At the PBEsol level, ordered SrSe0.25Te0.75 (space group Cmmm, No. 65) (-1.2% uniaxial strain along [100]) shows a volume of 34.3 Å^3/atom.
At the SevenNet-l3i5 (machine-learned potential) level, MgBi2O4 (space group C2/m, No. 12) (at 6 GPa) shows a volume of 13.3 Å^3/atom.
At the MACE-MPA-0 (machine-learned potential) level, Ru5Ga3 (space group Cmmm, No. 65) shows a volume of 14.1 Å^3/atom.
As measured, unstrained Ca2GeO4 (Pnma) has a volume of 14.46 Å³/atom (295 K, diffraction). According to rigid-ion Morse (force field), K2NiF4-type calcium orthogermanate (+0.75% biaxial strain in the (100) plane) has a volume of 11.8 Å^3/atom.
According to PET-MAD-S 1.6 (machine-learned potential), TaNb2MoC4 (space group P1, No. 1) (P1 order) has a volume of 11.1 Å^3/atom.
At the PBEsol level, TaCu4Al3 (space group P4/mmm, No. 123) shows a volume of 13.2 Å^3/atom.
At the r2SCAN+D3(BJ) level, WMoSSe3 (space group P2_1/m, No. 11) shows a volume of 19.9 Å^3/atom.
At the PBEsol level, AgZnTe2 (space group I-42d, No. 122) shows a volume of 28.8 Å^3/atom.
According to SCAN, PtCuGaAl (space group F-43m, No. 216) has a volume of 13.5 Å^3/atom.
At the PET-OMat-S (machine-learned potential) level, Co6TiSi4 (space group P-6m2) shows a volume of 11.7 Å^3/atom.
At the PET-OMat-S (machine-learned potential) level, CdBe2HgS4 (space group I-42m, No. 121) shows a volume of 19.7 Å^3/atom.
According to HSE06, AlB2-type niobium diboride (space group P6/mmm, No. 191) (+2.4% biaxial strain in the (10-10) plane) has a volume of 9.4 Å^3/atom.
According to r2SCAN+rVV10, Sn2As2Te5 (space group P-3m1, No. 164) (-0.5% biaxial strain in the (0001) plane) has a volume of 29.6 Å^3/atom.
At the MACE-MPA-0 (machine-learned potential) level, VPd5Te (space group P4/mmm) shows a volume of 17.0 Å^3/atom.
According to PET-OMat-S (machine-learned potential), Fe2PdPtTe8 (space group C2/m) (+1% biaxial strain in the (001) plane) has a volume of 24.8 Å^3/atom.
As measured, C4H8I4Sn (P-421c) has a volume of 19.25 Å³/atom (298 K, diffraction). According to rVV10, C4H8I4Sn (space group P-42_1c, No. 114) has a volume of 18.4 Å^3/atom.
At the rev-vdW-DF2 level, Rb2TlLuCl6 (space group P4/mmm, No. 123) shows a volume of 35.5 Å^3/atom.
According to SG4, Ta3Zr2CN4 (space group P3m1) has a volume of 11.3 Å^3/atom.
According to MACE-MPA-0 (machine-learned potential), In4AlN4As (space group R3m, No. 160) has a volume of 16.9 Å^3/atom.
According to r2SCAN, ZnCrSi4O10 (space group P4/ncc) has a volume of 12.0 Å^3/atom.
According to vdW-DF-cx, SrTiIrAl (space group F-43m, No. 216) has a volume of 17.9 Å^3/atom.
According to SevenNet-l3i5 (machine-learned potential), LiVTe2 (space group P-3m1, No. 164) has a volume of 23.5 Å^3/atom.
At the r2SCAN+SOC level, NbZrInAl (space group P4mm) shows a volume of 19.2 Å^3/atom.
According to PET-MAD-S 1.6 (machine-learned potential), Fr3RbCu4 (space group Pmmm, No. 47) (+1% biaxial strain in the (001) plane) has a volume of 40.7 Å^3/atom.